First-principles data

tetragonal B2NP (P-4m2)
functional: r²SCAN
directionally averaged hole effective mass (harmonic mean): 0.275 mₑ

wurtzite AlP (P63mc)
functional: GGA-PBEsol
a: 3.862 Å
cell parameter along the c axis: 6.340 Å
crystallographic density Dx: 2.351 g/cm3
average nearest-neighbour interatomic distance: 2.367 Å
shortest bond length from P to its first coordination sphere: 2.367 Å
longest P–neighbour distance in the first coordination sphere: 2.376 Å
experiment: AlP (F-43m): density = 2.42 g/cm³

CaF2-type NiSi2
functional: GGA-PBE
atomic volume: 13.5 A^3/atom
experiment: volume = 13.17 Å³/atom (diffraction)

InSbTe3, sheet
functional: GGA-PBEsol
lowest zone-center optical phonon frequency (negative if imaginary): 21.45 cm-1

orthorhombic B2InN3 (Fmm2)
functional: GLLB-SC
average electron effective mass: 0.66 mₑ

trigonal CdPbS2 (P3m1)
functional: HSE06@PBE
calculated E_gap: 1.87 eV

cubic CoFePt2 (F-43m)
functional: EAM (force field)
polycrystalline longitudinal elastic wave velocity vl: 4.443 km s⁻¹
polycrystalline transverse sound velocity: 1.876 km s⁻¹
Debye temperature ΘD from the average sound velocity: 273.6 K

orthorhombic OSn (Pmn21), under biaxial strain of -2% in the (010) plane
functional: HSE03
calculated lowest direct band-gap energy E_dir: 2.425 eV
experiment: unstrained OSn (P4/nmm): smallest direct gap = 2.27 eV

zinc blende BP (F-43m), under biaxial strain of +1.2% in the (110) plane
functional: GFN1-xTB (tight binding)
atomic volume: 12.2 A^3/atom
experiment: unstrained BP (F-43m): volume = 11.77 Å³/atom (diffraction)

tetragonal Co3Ni2Si10 (I4/mmm)
functional: MACE-MPA-0 (machine-learned potential)
G_Hill: 67.64 GPa
Young's modulus (Voigt–Reuss–Hill average): 181.4 GPa
C11: 298.0 GPa
C12: 108.1 GPa
C13: 165.1 GPa
C33: 242.4 GPa

orthorhombic In5N8Y3 (Cmm2), under biaxial strain of -2.4% in the (001) plane
functional: GGA-PBE
directionally averaged hole effective mass (harmonic mean): 0.615 mₑ

rhombohedral Ga2STe (R-3m)
functional: PET-MAD-S 1.6 (machine-learned potential)
bulk modulus B: 58 GPa

HfSiP2I2 (Pm), at 0.5 GPa
functional: DFT-LDA
density of electronic states g(E) within roughly 0.2 eV on either side of the Fermi level: 0.148 states/eV per atom

rhombohedral Al3O8ScZn2 (R-3m)
functional: SevenNet-0 (machine-learned potential)
G_Hill: 81.45 GPa
Young's modulus (Voigt–Reuss–Hill average): 211.1 GPa
C11: 292.6 GPa
C12: 111.8 GPa
C13: 102.5 GPa
C33: 335.3 GPa

hexagonal Pd2Si (P63/mmc)
functional: GGA-PBEsol
atomic volume: 13.9 A^3/atom
experiment: Pd2Si (P-62m): volume = 13.94 Å³/atom (diffraction)

Ge2C3 (R3m)
functional: GFN1-xTB (tight binding)
atomic volume: 11.4 A^3/atom

W2MoS4Se2, sheet, -3% biaxial strain in its plane
functional: Stillinger-Weber (force field)
strain energy per atom: 25.62 meV atom⁻¹
mean in-plane 2D stress (positive = tensile): -4.992 N/m

cubic AsSn (Fm-3m), with the lattice vectors of SnSb
functional: r2SCAN+rVV10
density of electronic states g(E) within roughly 0.2 eV on either side of the Fermi level: 0.398 states/eV per atom
average Fermi velocity: 12.65 10⁵ m/s

AuCu3-type In3Y
functional: GGA-PBE
Poisson's ratio νH in the Hill approximation: 0.303
polycrystalline longitudinal elastic wave velocity vl: 3.480 km s⁻¹
polycrystalline transverse sound velocity: 1.852 km s⁻¹
Debye temperature ΘD from the average sound velocity: 209.8 K

hexagonal N5Nb4Ta (P-6m2)
functional: PET-OMat-S (machine-learned potential)
bulk modulus B: 323 GPa

trigonal Co2MnPb2Ru (P-3m1)
functional: revPBE
total magnetic moment per atom: 0.94 μ_B/atom

trigonal Al2GaP3 (P3m1)
functional: HSE06@PBE
calculated E_gap: 2.26 eV

Bi2Se2Te, sheet, in-plane εxx = εyy = -0.75%
functional: GGA-PBE
average nearest-neighbour interatomic distance: 2.962 Å
thickness excluding van der Waals radii: 7.370 Å
shortest bond length from Te to its first coordination sphere: 3.261 Å
longest Te–neighbour distance in the first coordination sphere: 3.261 Å

trigonal GaInP2 (P3m1)
functional: GGA-PBE
heat of formation: -0.30 eV/atom